Calculated properties

compound  symmetry  case  functional  remark  result  experiment
Sb  Im-3m  -  r²SCAN  -  density 7.528 g/cm³; mean distance to the nearest neighbour 3.268 Å; lattice constant a 3.773 Å; shortest distance from Sb to another atom 3.268 Å  Sb (rhombohedral, R-3m): density = 6.7 g/cm³ (293 K)
orthorhombic KLaSi4  Pmmm  (100) biaxial strain, ε = +3%  MACE-MPA-0 (machine-learned potential)  -  energy relative to the unstrained cell 8.100 meV/atom; mean in-plane stress, positive in tension 1.834 GPa  -
monoclinic manganese diiodide (MnI2)  C2/m  -  rev-vdW-DF2  -  magnetic moment 0.00 μB per atom  -
cubic In3GaP4  P-43m  -  r²SCAN  -  theoretical band gap 1.05 eV  In0.75Ga0.25P (P63mc): band gap = 1.6 eV (nanostructure, 10 K, photoluminescence assigned to band-to-band emission)
orthorhombic InBAsP  Pmn21  (001) biaxial strain, ε = -1.6%  GGA-PBEsol  -  lattice constant a 3.632 Å; lattice constant b 7.476 Å; lattice constant c 5.395 Å; density 5.249 g/cm³; mean distance to the nearest neighbour 2.117 Å; shortest distance from In to its first shell of neighbours 2.479 Å  -
orthorhombic Ba2AuSbS4  Pmmm  -  r²SCAN  -  density 5.182 g/cm³; mean distance to the nearest neighbour 2.754 Å; lattice constant a 4.235 Å; lattice constant b 5.402 Å; lattice constant c 10.11 Å; mean distance from the S site to its 6 nearest neighbours 3.090 Å  -
rutile WO2  P42/mnm  -  GGA-PBEsol  -  volume 11.0 Å³ per atom  WO2 (P21/c): volume = 11.09 Å³/atom (diffraction)
monoclinic PtPd2Cd  C2/m  (100) biaxial strain, ε = +1.5%  GGA-PBEsol  -  theoretical band gap 0.00 eV  -
La2ZnSnO6  P4/mmm  -  GGA-PBEsol  -  formation energy -2.45 eV per atom  -
rhombohedral Pb3CdS4  R-3m  (0001) biaxial strain, ε = +3%  SevenNet-0 (machine-learned potential)  -  energy relative to the unstrained cell 9.773 meV/atom; mean in-plane stress, positive in tension 2.019 GPa  -
tetragonal CaGdCuO4  I4mm  -  GGA-PBEsol  -  formation energy -2.33 eV per atom  -
hexagonal MoReS2Se2  P-6m2  -  revTPSS  doubtful: it includes the strain energy of another functional's geometry  formation energy -0.50 eV per atom  -
trigonal B5AlSb6  P3m1  -  PET-OMAD-S (machine-learned potential)  -  formation energy 0.37 eV per atom  -
orthorhombic K4Cl3Br  Pmmm  (010) biaxial strain, ε = +1.2%  LDA  -  lattice constant a 3.739 Å; lattice constant b 5.180 Å; lattice constant c 10.56 Å; density 2.783 g/cm³; mean distance to the nearest neighbour 3.182 Å; shortest distance from K to its first shell of neighbours 3.161 Å  -
rock-salt zirconium(IV) carbide  Fm-3m  -  GGA-PBEsol  -  volume 12.7 Å³ per atom  volume = 12.98 Å³/atom (298 K, diffraction)
rock-salt germanium(II) selenide  Fm-3m  -  r²SCAN  -  volume 22.1 Å³ per atom  GeSe (Pnma): volume = 22.91 Å³/atom (diffraction)
orthorhombic InGaAlAs3  Fdd2  -  GGA-PBEsol  -  electron effective mass 0.04 electron masses  -
trigonal Sc3AlIn2N6  P31m  -  r²SCAN  -  lowest optical phonon at the zone centre (negative if imaginary) 133.2 cm⁻¹; mean electronic relative permittivity 6.034; long-wavelength refractive index (mean over directions) 2.457  -
cubic Hf3ZrO8  P-43m  -  MACE-MPA-0+D3(BJ) (machine-learned potential)  -  formation energy -3.70 eV per atom  -
hexagonal TiCuSb  P63/mmc  -  GGA-PBEsol  -  density of states within about 0.2 eV of the Fermi level 1.123 states/eV per atom  -
Hf4SSe7  P3m1  -  rev-vdW-DF2  -  theoretical smallest direct gap 1.233 eV  -
rutile titanium(IV) oxide  P42/mnm  (001) biaxial strain, ε = -2%  HSEsol  -  theoretical smallest direct gap 3.316 eV  unstrained TiO2 (rutile, P42/mnm): smallest direct gap = 3.2 eV
cubic calcium titanium trioxide  -  -  GGA-PBE  without LO-TO splitting  highest zone-center phonon 556 cm⁻¹  -
NbAg  Pmma  -  GGA-PBEsol  -  formation energy 0.24 eV per atom  -
tetragonal TiAu2  I4/mmm  (001) biaxial strain, ε = +1.6%  r²SCAN  -  volume 17.2 Å³ per atom  unstrained TiAu2 (I4/mmm): volume = 16.74 Å³/atom (diffraction)
trigonal ZrNbN2  P-3m1  -  PET-OMAD-S (machine-learned potential)  -  volume 11.1 Å³ per atom  -
LaFe4P12  Im-3  -1.6% uniaxial strain along [111]  PET-OMAD-S (machine-learned potential)  -  energy relative to the unstrained cell 3.054 meV/atom; uniaxial stress, positive in tension -4.475 GPa  -
trigonal RuPtNiSi6  P3m1  -  MACE-MPA-0 (machine-learned potential)  -  shear modulus (Hill average) 23.07 GPa; Young's modulus (Hill average) 65.97 GPa; elastic constant C11 183.9 GPa; elastic constant C12 141.9 GPa; elastic constant C13 138.3 GPa; elastic constant C33 209.0 GPa  -
orthorhombic bismuth orthoniobate (BiNbO4)  Cmmm  under 4 GPa  GGA-PBEsol  -  longest distance from O to its first shell of neighbours 2.035 Å; change in volume -2.352 %  -
tetragonal Bi2FeAlO6  P4/mmm  under 12 GPa  revPBE  doubtful  magnetic moment 0.24 μB per atom  -
Zr4Nb2CN5  Pm  +2% biaxial strain in the (100) plane  GGA-PBEsol  -  longest distance from Nb to its first shell of neighbours 2.293 Å; strain normal to the (100) plane -1.536 %  -
rhombohedral Ba2LaRuS6  R-3  under 1.5 GPa  r²SCAN  doubtful: differences from other cells or methods may come from unequal k-meshes, smearings or other settings  largest spin moment on one atom 1.722 μB  -